Formula, Space group, System, Method, Remark, Result, experimental value
monoclinic InSn2, P2_1, -, MACE-MPA-0 (machine-learned potential), -, heat of formation 0.04 eV per atom, -
orthorhombic BaSrTiZrO6, Pmmm, -, PBEsol, doubtful: the cell and its end members may not have kept one structure, mixing energy relative to Ba2TiZrO6 and Sr2TiZrO6 in the P4/mmm structure 2.561 meV/atom, -
rhombohedral Hg2Zn3S4Se, R3m, -, PBEsol, -, volume 22.2 Å³/atom, -
cubic SrZrO3, Pm-3m, -, LDA, -, average high-frequency dielectric constant 4.627; directionally averaged long-wavelength refractive index 2.151; n_e − n_o 0.000, -
tetragonal LaOH, P4/nmm, -, PBE0@PBE, -, computed band gap 4.16 eV, -
monoclinic AlSc2N3, C2/m, -, PBE, -, volumetric mass density 4.162 g/cc; average nearest-neighbour interatomic distance 2.142 Å; a-axis length 16.07 Å; lattice parameter b 3.097 Å; cell parameter along the c axis 5.395 Å; lattice parameter β (conventional cell) 109.2 degrees, -
TiSe, Pnma, "(010) surface, 3.4 Å film", PBEsol, -, average nearest-neighbour interatomic distance 2.540 Å; slab thickness between the outermost nuclei 2.454 Å; closest atom–atom distance 2.540 Å, -
NbW3S8, P-6m2, "neutral S vacancy (site 3 of 4), 36-atom cell, from the pure elements", revPBE, doubtful: it includes the strain energy of another functional's geometry, formation energy 2.80 eV, -
monoclinic ordered MoSe1.5Te0.5, Cm, -, PET-OMat-S+D3(BJ) (machine-learned potential), -, K_0 57 GPa, -
hexagonal SnC, P6_3mc, "nitrogen atom occupying a carbon lattice site (site 1 of 2), 1 in every 16 substituted", r2SCAN, -, "a-axis length 3.573 Å; cell parameter along the c axis 11.68 Å; doped-site bond distance d_avg, averaged over the 4 nearest neighbours 2.204 Å; ΔV/V (per-atom volumes) 0.353 %", -
CuPt-ordered In0.5Al0.5P, -, "neutral indium on the aluminum site, pure-element reservoirs, 28-atom supercell", PET-OMat-S (machine-learned potential), -, formation energy 0.67 eV, -
W4Se7Te, P3m1, "P substituting for Se (site 7 of 7), 1 in 21", HSE06, "doubtful: the moment doesn't fit the electron count, so bands are partly filled on this k-mesh", computed widest DOS gap near the Fermi level E_F 0.231 eV; computed highest occupied to lowest unoccupied eigenvalue gap 0.000 eV; total spin magnetic moment of the cell 0.778 Bohr magnetons; largest local magnetic moment (spin contribution) 0.150 Bohr magnetons, -
trigonal HfSSe, P3m1, -, PBE+D3(BJ), -, volume 22.9 Å³/atom, -
tetragonal Ba2PbHfO6, P4/mmm, "fluorine atom occupying an oxygen lattice site (next to 1 Hf and 1 Pb), 1 in every 24 substituted", PBE, -, computed highest occupied to lowest unoccupied eigenvalue gap 0.000 eV, -
orthorhombic In3PAs2, C222_1, "(110) slab, thickness t = 5.7 Å", SevenNet-0 (machine-learned potential), -, surface energy 0.53 J m-2, -
monoclinic Mo6C5, C2/m, -, MACE-MPA-0 (machine-learned potential), without LO-TO splitting, highest phonon wavenumber at q = 0 (without LO–TO splitting) 707 cm⁻¹, -
SnSi2Ge3, Imm2, "(010) surface, 12.1 Å film, hydrogen-capped", PBEsol, -, ionization energy 4.18 eV, -
tetragonal Nb5CN4, I4/m, "(001) slab, thickness t = 4.4 Å", PBE, -, work function φ 3.19 eV, -
alpha-Si3N4, P31c, -, LDA, doubtful: it includes the strain energy of another functional's geometry, heat of formation -1.40 eV per atom, "formation enthalpy = -828.7 kJ/mol, or -1.227 eV/atom (powder, 298.15 K, fluorine combustion calorimetry)"
MgO, -, "(10-10) film, about 12 Å thick, with Zn for the outermost Mg", HSE06+D4, -, computed min. direct gap 4.154 eV, -
B20 MnSi, P2_13, -, PW91, -, net magnetic moment μ 0.44 μB per atom, saturation moment per atom = 0.2 μB (magnetization measurement)
Al3As2Sb, Imm2, -, MACE-MPA-0 (machine-learned potential), -, volume 25.2 Å³/atom, -
BaSrTi2O6, I4mm, "F substituting for O (6-fold site), 1 in 24", SevenNet-l3i5 (machine-learned potential), -, ΔE_sub -0.90 eV, -
tetragonal LaSi2NbO8, I-4m2, "neutral silicon monovacancy (site 1 of 2), 36-atom supercell", HSE06@PBE, -, computed widest DOS gap near the Fermi level E_F 2.331 eV; computed highest occupied to lowest unoccupied eigenvalue gap 1.703 eV; total spin magnetic moment of the cell 4 Bohr magnetons; largest local magnetic moment (spin contribution) 0.345 Bohr magnetons, -